Calculated properties

With r²SCAN, we obtain for monoclinic Cd₂MgBeS₂Se₂ (Pm, monoclinic) a hole effective mass mh* harmonically averaged over directions of 0.512 m_e, a maximum phonon frequency at Γ (simulation cell) of 525.1 cm⁻¹ and a mixing energy relative to CdBeSSe and CdMgSSe in the Pmn21 structure of 18.25 meV/atom.
With r2SCAN+D3(BJ), we obtain for BiSbAlS4Cl (Cm) a mean bond length between the Cl site and its 14 nearest neighbours of 3.508 Å.
Calculations on rhombohedral CoPtSi₄ (R-3m, rhombohedral) with r²SCAN yield an a of 3.873 Å, a c of 19.57 Å, a density of 7.180 g cm⁻³ and an average nearest-neighbor distance of 2.318 Å.
Calculations on tetragonal GaAl₂N₃ (I4/mmm, tetragonal) with PET-MAD-S 1.6 (machine-learned potential) yield an atomic volume of 8.6 Å^3/atom.
With r2SCAN+D3(BJ), we obtain for monoclinic BaSrMgB₂O₆ (Cm, monoclinic) (remark: without LO-TO splitting) a highest-frequency Γ mode without LO–TO splitting of 1253 cm⁻¹.
With HSE06, we obtain for tetragonal WPtCd (P4/nmm, tetragonal) (under biaxial strain of +3% in the (001) plane) an atomic volume of 17.4 Å^3/atom.
With r²SCAN, we obtain for orthorhombic Mg₃Ni₂Pd₄Sb₃ (Imm2, orthorhombic) a Ni–neighbour distance averaged over the 8 closest atoms of 2.742 Å.
With PBEsol, we obtain for orthorhombic MgCdTe₂ (Pmn2₁, orthorhombic) a direction-averaged optical dielectric constant of 6.863 and a zero-frequency electronic refractive index (directional average) of 2.620.
With HSE06, we obtain for monoclinic In₂AlGaAs₂Sb₂ (Pm, monoclinic) a formation energy from the elements of -0.31 eV atom⁻¹.
With PBEsol, we obtain for KTlS3 (Cmc21) (+2.25% shear strain between [001] and [010]) (remark: doubtful) a direction-averaged optical dielectric constant of 7.758 and a zero-frequency electronic refractive index (directional average) of 2.785.
Calculations on monoclinic WMo₂S₂Se₄ (Cm, monoclinic) (under uniaxial strain of -1.2% in the [010] direction) with GFN1-xTB (tight binding) yield a lowest optical phonon frequency at Γ (imaginary shown as negative) of 82.28 cm⁻¹.
Calculations on tetragonal CdTl₂SiSe₄ (I-42m, tetragonal) with PBEsol yield a second-order elastic constant C13 of 18.74 GPa, a second-order elastic constant C33 of 77.15 GPa, a second-order elastic constant C44 of 9.58 GPa, a ν (Hill average) of 0.328, a longitudinal sound velocity vl (polycrystalline) of 2.613 km s⁻¹ and an isotropic aggregate VS of 1.323 km s⁻¹.
With LDA, we obtain for rhombohedral BaLaScHfO₆ (R3, rhombohedral) (remark: doubtful: it includes the strain energy of another functional's geometry) a formation energy from the elements of -3.68 eV atom⁻¹.
Calculations on MnAl (Pm-3m) (-1% biaxial strain in the (111) plane) with SCAN+rVV10 yield an atomic volume of 13.4 Å^3/atom.
Calculations on tetragonal LiYSe₂ (I4₁/amd, tetragonal) with r2SCANh yield a calculated lowest direct bandgap of 2.553 eV.
Calculations on rhombohedral ZrTi₃S₈ (R-3m, rhombohedral) with HSE06+D3(BJ) yield a calculated energy band gap of 0.79 eV.
Calculations on orthorhombic TaMo₂Pt (Ama2, orthorhombic) with PBEsol yield a B0 of 269 GPa.
With PBEsol, we obtain for rhombohedral KB₂TaO₆ (R-3, rhombohedral) a calculated energy band gap of 3.48 eV.
Calculations on rhombohedral LiSbTe₂ (R-3m, rhombohedral) with PBEsol yield a Voigt–Reuss–Hill shear modulus of 22.04 GPa, a Young's modulus E in the Hill approximation of 54.80 GPa, a second-order elastic constant C11 of 72.42 GPa, a second-order elastic constant C12 of 19.79 GPa and a second-order elastic constant C13 of 22.22 GPa.
Calculations on orthorhombic SnSi₃ (Cmcm, orthorhombic) (under biaxial strain of -2.25% in the (100) plane) with PBEsol (remark: doubtful) yield a strain energy Es of 8.400 meV/atom.
Calculations on monoclinic magnesium metavanadate (MgV₂O₆) (C2/m, monoclinic) (under biaxial strain of +1.6% in the (001) plane) with PBEsol (remark: doubtful: this method may have relaxed the cell to another structure than the given one) yield an atomic volume of 13.4 Å^3/atom. As measured, unstrained MgV2O6 (C2/m) has a volume of 11.28 Å³/atom (diffraction).
With HSE06, we obtain for orthorhombic Mg₃CdO₄ (Pmm2, orthorhombic) (using the Mg₃ZnO₄ cell parameters) a calculated energy band gap of 2.62 eV.
With MACE-MPA-0 (machine-learned potential), we obtain for rhombohedral Al₃B₂P₃As₂ (R3m, rhombohedral) a lowest optical phonon frequency at Γ (imaginary shown as negative) of 64.45 cm⁻¹.
Calculations on Mg3V2O8 (Cmce) (+1.2% uniaxial strain along [001]) with r²SCAN yield an atomic volume of 11.1 Å^3/atom.